Simulation summary

lead indium iodide (Pb2InI5) (space group #140)
functional: r2SCAN+rVV10
energy of formation: -0.66 eV/atom

terbium ruthenium phosphide (TbRu2P2) (space group #139)
functional: DFT-PBE
remark: 4f levels left out
computed band gap: 0.00 eV

NV⁻ defect in diamond containing 2.4% carbon-13 and strained by (+1.5, +1.5, 0)%
functional: r2SCAN hyperfine tensors
nuclear memories per centre: 0.983

Cd2GeO4 (space group #40)
functional: r2SCAN+rVV10
energy of formation: -1.58 eV/atom

rubidium copper hydride (RbCuH2) (space group #123)
functional: DFT-r2SCAN
energy of formation: -0.04 eV/atom

intermetallic CsAu3 (space group #189)
functional: DFT-PBE
density: 9.11 g/cm³
cohesive energy: 2.72 eV/atom
states at Fermi level: 0.30 per eV per atom

UBi (space group Pm-3m)
functional: r2SCAN+rVV10
density: 13.25 g/cm³
energy above competing phases: 92 meV/atom
cohesive energy: 4.53 eV/atom
states at Fermi level: 0.40 per eV per atom
experiment: UBi (tetragonal): density = 13.6 g/cm³

B2 IrAl, face: (1 1 0), rich: Al
functional: DFT-r2SCAN
surface energy of the lowest termination of (110) where Al is richest: 1.97 J/m²

zirconium nickel silicide (ZrNi2Si2) (space group #139), (103) surface
functional: DFT-r2SCAN
remark: on (103), with the saddle 0.10 eV below the gas
barrier to splitting gaseous H2 in r2SCAN: 0.00 eV

cobalt aluminum silicide (Co2AlSi2) (space group #164)
functional: DFT-r2SCAN
volume: 12.0 Å³/atom

cubic CsSnCl3 (space group #221)
functional: DFT-HSE06
computed least direct gap: 1.14 eV
experiment: band gap = 2.83 eV (cubic perovskite, powder, 300 K, UV-visible diffuse reflectance)

intermetallic Ir2PdPt2 (space group #139)
functional: DFT-r2SCAN
net moment: 0.00 μB/atom

barium magnesium germanide (BaMg2Ge2) (space group #139)
functional: DFT-r2SCAN
energy of formation: -0.56 eV/atom

K2Pt3Tl5 (space group P6/mmm)
functional: DFT-r2SCAN
net moment: 0.00 μB/atom

zinc aluminum rhodium oxide (ZnAl2Rh2O7) (space group #160), (10-14) surface
functional: DFT-r2SCAN
remark: may be polar
surface energy: 2.18 J/m2

rhodium platinum germanide (RhPtGe) (space group #62), (101) surface
functional: DFT-r2SCAN
surface energy: 1.55 J/m2

α-NaMnO2 (space group #12)
functional: r2SCAN+U
largest atomic moment: 3.32 μB
magnetisation: 0.00 T
lead of parallel spins over the best other order: -48 meV per magnetic atom
experiment: ordered moment = 2.92 μB (for Mn)

Os2Be (space group I4/mcm), (001) surface
functional: DFT-PBE
surface energy: 3.12 J/m2

lithium palladium hydride (Li8Pd5H6) (space group #139)
functional: DFT-r2SCAN
density: 5.01 g/cm³
energy above competing phases: 21 meV/atom
cohesive energy: 2.91 eV/atom
states at Fermi level: 0.16 per eV per atom

Ru: the Ru(0001) surface with 1 B and 2 C added, structure fc66db
functional: DFT-r2SCAN
energy from the start: -1.69 eV

Rb2NaGaF6:Cr³⁺ at 4 GPa
functional: embedded-cluster CASCI(3,5) on r2SCAN orbitals
²E level: 1.966 eV
⁴T2 absorption: 1.800 eV
Stokes shift of ⁴T2: 0.326 eV
emission energy: 1.474 eV

intermetallic CaCu2 (space group #74)
functional: DFT-PBE
density: 4.92 g/cm³
energy above competing phases: 12 meV/atom
cohesive energy: 3.12 eV/atom
states at Fermi level: 0.38 per eV per atom

zirconium gallium carbide (Zr2GaC) (space group #194)
functional: r2SCAN+rVV10
energy of formation: -0.85 eV/atom

Si: silicon with 3 Si added, structure ebdbef
functional: PBEsol
energy from the start: -0.57 eV